PBEsol predicts that a freestanding sheet of GeSe (+3% uniaxial strain along the shortest lattice vector) has a transverse in-plane strain ε_trans of -1.914 %.
r²SCAN gives a freestanding sheet of MoSeTe (biaxially strained in plane by +2.4%) an average electron effective mass of 0.47 m₀.
MEAM (force field) predicts that Fe2Ni in Fd-3m has a ΔE (vs. I4/mmm phase) of 313.7 meV atom⁻¹.
r²SCAN gives Sc2GaN3 in P4/mmm a cell volume per atom of 10.8 Å^3/atom.
PBEsol predicts that Sc2GaY3N6 in Cm has a cell volume per atom of 12.9 Å^3/atom.
PBEsol gives AlBN2 in P-4m2 a calculated energy band gap of 2.88 eV.
SevenNet-l3i5 (machine-learned potential) gives Ga4Sb3As in P-43m (+2% [001] uniaxial strain) a cell volume per atom of 28.2 Å^3/atom.
PBE predicts that tetragonal BaTiO3 in P4mm (uniaxial ε_[001] = +1.6%, ε_⊥ = 0) (remark: without LO-TO splitting) has a highest Γ-point phonon frequency of 595 cm-1. When unstrained BaTiO3 (P4mm) is measured, the highest zone-centre phonon is 519 cm⁻¹ (polycrystal, Raman).
PBE gives TiS in P-6m2 (-2% [0001] uniaxial strain) an average v_F of 2.228 10⁵ m/s, a strain energy E_s of 5.814 meV atom⁻¹ and a longitudinal stress in uniaxial tension (+) or compression (−) of -5.700 GPa.
PBE gives HfV2GeSi in Pbcm a cell volume per atom of 15.4 Å^3/atom.
PBEsol gives NaAuRe2O8 in I-4 a heat of formation of -1.42 eV/atom.
HSEsol predicts that TiZr3O8 in C222 has a calculated energy band gap of 4.43 eV.
LDA predicts that Cd2ZnS2Se in P3m1 has a heat of formation of -0.67 eV/atom.
rVV10 predicts that WMo3Se4Te4 in Imm2 has an a-axis length of 3.474 Å, a unit-cell parameter b of 27.67 Å, a lattice constant c of 6.000 Å, a D_calc of 7.473 g cm⁻³, a ⟨d_NN⟩ of 2.635 Å and a shortest W–neighbor distance in the first coordination shell of 2.586 Å.
PBEsol predicts that Zn3PSb in Pmm2 ((001) in-plane biaxial strain of +2.4%) has a calculated energy band gap of 0.00 eV.
MACE-MPA-0 (machine-learned potential) gives FePtNi6 in P4/mmm a cell volume per atom of 11.7 Å^3/atom.